First-principles data

PBE+U predicts that CdMn$_3$O$_7$ (R$\bar{3}$, no. 148) has a largest local magnetic moment (spin contribution) of 3.170 Bohr magnetons.
GGA-PBEsol gives manganese(II) selenide (MnSe) (P6$_3$/mmc, no. 194) (remark: doubtful) a formation energy from the elements of -0.34 eV/atom. Experiment gives MnSe (Fm-3m) a formation enthalpy of -156 kJ/mol, or -0.811 eV per atom (give or take 0.054, at 298 K, by Knudsen effusion).
GGA-PBEsol predicts that cubic perovskite caesium germanium bromide (remark: without LO-TO splitting) has a highest-frequency Γ mode without LO–TO splitting of 82 cm^-1. Experiment gives CsGeBr3 (R3m) a highest zone-centre phonon of 160 cm⁻¹ (powder, unpolarised Raman).
GGA-PBE predicts that Ti$_2$TaNb$_3$N$_6$ (Cm, no. 8) (+2.4% biaxial strain parallel to (100)) has a maximum first-shell bond length around tantalum of 2.253 Å and a strain component in the direction normal to (100) of -0.998 %.
PBE+D3(BJ) predicts that ZrTiCl8 (P2) (+0.5% biaxial strain in the (001) plane) (remark: doubtful) has an effective mass of electrons of 5.70 m0.
HSE06@PBE predicts that GeSi$_7$C$_8$ (P3m1, no. 156) has a calculated E$_{gap}$ of 2.89 eV.
SevenNet-0 (machine-learned potential) gives Sr$_2$HfPbO$_6$ (P4/mmm, no. 123) a lowest Γ-point phonon frequency excluding acoustic modes (imaginary reported as negative) of -88.57 cm^-1.
AM05 predicts that Pd$_5$InAs (P4/mmm, no. 123) has a density of states within about 0.2 eV of the Fermi energy of 0.183 states/eV per atom.
HSE06 gives a freestanding sheet of CuTe$_2$Br (lattice fixed to that of CuTe$_2$Cl) an ionization energy of 5.79 eV.
GGA-PBEsol gives silicon (Si) a G$_H$ of 61.22 GPa, a VRH-averaged elastic modulus E of 150.8 GPa, an elastic stiffness constant C$_{11}$ of 156.2 GPa, an elastic stiffness constant C$_{12}$ of 62.37 GPa and an elastic stiffness constant C$_{44}$ of 73.17 GPa. When it is measured, the shear modulus is 65.97 GPa (298 K), the Young's modulus is 179 GPa (single crystal, 298 K, whisker), the C11 is 165.7 GPa (cubic, single crystal), the C12 is 63.9 GPa (diamond, single crystal, pure) and the C44 is 80 GPa (single crystal, 300 K).
HSE06 predicts that Cd$_2$SSe (P3m1, no. 156) (uniaxial [0001] strain of +0.5%) has a calculated E$_{gap}$ of 1.78 eV.
GGA-PBE gives SnSiO$_4$ (C2, no. 5) (uniaxial [100] strain of -2%) a lattice parameter along the a axis of 5.213 Å, a b-axis lattice constant of 9.482 Å, a c-axis lattice parameter of 8.977 Å, a crystal density of 3.156 g/cm^3, an average nearest-neighbor distance ⟨d$_{NN}$⟩ of 1.709 Å and a shortest center-to-vertex distance in the Si coordination polyhedron of 1.622 Å.